rev-vdW-DF2 predicts that the (11-20) SrTiO3 surface in R-3 (5.4 Å slab) has an EA of 2.34 eV. In the lab, SrTiO3 (perovskite, Pm-3m) shows an electron affinity of 4.1 eV (single crystal).
r²SCAN predicts that the (001) surface of Ga4SiO8 in C2/m (7.5 Å film) has an EA of 5.30 eV.
rVV10 gives a sheet of AuAsTe in Pca21 (1 layer) an EA of 4.32 eV.
HISS predicts that a (010) film of Al5P3As2 (about 8 Å thick ({110} on the underlying cubic axes)) has an EA of 4.18 eV.
HSE gives the (11-20) LaCu2InO4 surface in P-3m1 (9.0 Å slab) an EA of 2.89 eV.
OFR2 predicts that the (100) perovskite CdSnO3 surface (11.2 Å slab) has an EA of 5.16 eV.
HSE gives the (001) Sr2NF surface in Fd-3m (10.6 Å slab) an EA of 1.27 eV.
r2SCAN+rVV10 predicts that the (100) ordered Mg0.5Zn0.5Se surface in Pna21 (10.6 Å slab) has an EA of 3.44 eV.
HISS gives a (11-20) film of BaAlSnH (about 11 Å thick (on the ordered crystal's own axes)) an EA of 3.44 eV.
HISS+SOC gives the (100) surface of layered perovskite Sr2RuO4 in I4/mmm (9.6 Å film) (remark: doubtful) an EA of 3.60 eV.
LDA predicts that the (100) surface of ZrTiO4 in P-421m (7.1 Å film) has an EA of 5.17 eV.
LDA predicts that the (110) Mg2Cr2O7 surface in C2/m (9.9 Å slab) has an EA of 4.66 eV.
r2SCAN+D4 gives the (11-20) surface of Ga2Al2P3As in P3m1 (5.8 Å film) an EA of 4.45 eV.
HSE predicts that the (11-20) HgZn2S3 surface in P3m1 (5.8 Å slab) has an EA of 3.75 eV.
LDA gives a free-standing 2D crystal of InAlS2Se in Cmc21 (1 monolayer) an EA of 4.73 eV.
LDA predicts that the (010) surface of CoAsS in Pca21 (16.5 Å film) has an EA of 4.77 eV.